Computed values

## ErAu$_{2}$ (#139)
HSE06 results
cell volume per atom: 20 Å3/atom
observed: volume = 19.94 Å³/atom (diffraction)